Computed values

* trigonal Zn(OCN)2 (space group No. 164): r2SCAN+rVV10 magnetic moment per atom 0.0 Bohr magnetons per atom
* trigonal LuAl3SbSe5 (space group No. 162): r2SCAN+rVV10 V/N 27 Å³/atom
* tetragonal LiNiO2 (space group No. 88), u: 9.8, double counting: following, kelvin: 600: PBEsol+DMFT at 600 K with U = 9.8 eV, paramagnetic charge gap of the paramagnetic DMFT solution 0.3 eV, largest long-time local moment (z component, paramagnetic DMFT) 1.0 μ_B, largest single-axis instantaneous local moment from dynamical mean-field theory 1.37 μ_B [experimental value: LiNiO2 (R-3m): band gap = 0.4 eV (powder)]
* monoclinic GeP (space group C2/m): GLLB-SC calculated difference between the direct and fundamental band gaps (GLLB-SC) 0.25 eV
* MgAuIn (space group F-43m): r2SCAN volumetric mass density 8.31 g/cm³, signed distance to the hull of all other phases (positive above) -37 meV/atom, energy of cohesion 2.97 eV per atom, density of states at the Fermi energy 0.38 per eV per atom
* Ni3TeO6 (space group R-3): r2SCAN V/N 10 Å³/atom [experimental value: Ni3TeO6 (R3): volume = 10.34 Å³/atom (diffraction)]
* hexagonal La5Ge3C (space group No. 193): r2SCAN magnetic moment per atom 0.0 Bohr magnetons per atom
* tetragonal NpPd2Sb2 (space group No. 139): PBE calculated VBM–CBM gap 0.0 eV
* hexagonal MgCr2Be3 (space group No. 194): r2SCAN V/N 12 Å³/atom
* orthorhombic PbBiO2Cl (space group No. 63): PBE magnetic moment per atom 0.0 Bohr magnetons per atom
* monoclinic Li8Ta8OS15 (space group No. 8): r2SCAN V/N 15 Å³/atom
* orthorhombic Li2AgTaTe4 (space group No. 23): r2SCAN+rVV10 calculated VBM–CBM gap 1.5 eV